Simulation summary

Cs3K2Cl5 (P4/mmm), (110) surface, 11.5 Å film by PBE => nearest-neighbor distance averaged over all atoms 3.370 Å, film thickness measured between the outermost atomic centers 9.079 Å, minimum distance between any two atoms 3.137 Å
orthorhombic CdYCsSe₃ (#63) by PBE => V/N 32.9 Å3/atom; vs experiment: volume 30.91 Å³/atom (153 K, diffraction)